DFT results

With OFR2, we obtain for orthorhombic FePd<sub>2</sub> (space group Pnma) a density of states within about 0.4 eV of the Fermi energy of 0.781 states/eV per atom, a spin polarisation in the vicinity of the Fermi level of -57.95 % and a maximum site-projected spin moment of 3.191 μB.

Calculations on triclinic C<sub>52</sub>H<sub>46</sub>O<sub>4</sub> (space group P-1) (at 3 GPa) with M06-2X yield a calculated E<sub>g</sub> (direct) of 4.912 eV.

With PET-MAD-S 1.6 (machine-learned potential), we obtain for cubic Rb<sub>3</sub>ScF<sub>6</sub> (space group Fm-3m) a ΔH<sub>f</sub> of -3.54 eV per atom.

With HSE06, we obtain for rhombohedral Mg<sub>5</sub>Hg<sub>2</sub>Se<sub>7</sub> (space group R3m) (on the lattice of Cd5Hg2Se7) a calculated band-gap energy of 1.30 eV.

Calculations on trigonal SrCd<sub>2</sub>Bi<sub>2</sub> (space group P-3m1) with PBEsol yield a volume per atom of 31.6 Å3/atom.

With r²SCAN+rVV10+SOC, we obtain for orthorhombic Ta<sub>3</sub>SiC (space group Cmcm) a density of states within about 0.2 eV of the Fermi energy of 0.402 states/eV per atom.

With HSEsol, we obtain for trigonal RaMnSeO<sub>6</sub> (space group P312) (at 6 GPa) a maximum site-projected spin moment of 2.881 μB.

Calculations on Eu4Sn3S2Te5 (space group Cm) with MACE-MPA-0 (machine-learned potential) yield a volume per atom of 32.0 Å3/atom.

Calculations on monoclinic C<sub>6</sub>N<sub>6</sub>O<sub>3</sub> (space group P2<sub>1</sub>/c) (at 4 GPa) with HSE06+D3(BJ) yield a volume per atom of 11.0 Å3/atom. As measured, C6N6O3 (P21/c) at ambient pressure has a volume of 13.90 Å³/atom (293 K, diffraction).

With r2SCAN, we obtain for Sr3MgO4 (space group Pm-3m) a calculated E<sub>g</sub> (direct) of 2.775 eV.

With r2SCAN, we obtain for orthorhombic ReFe<sub>2</sub>Si<sub>3</sub> (space group Cmmm) a calculated band-gap energy of 0.00 eV.

With r2SCAN, we obtain for orthorhombic NiPt (space group Pmma) (at 9 GPa) a cell length a of 4.259 Å, a lattice parameter b of 2.709 Å, a length of lattice vector c of 4.406 Å, a mass per unit volume of 16.58 g/cc, a mean nearest-neighbour (NN) spacing of 2.559 Å and a shortest bond length from Pt to its first coordination sphere of 2.559 Å.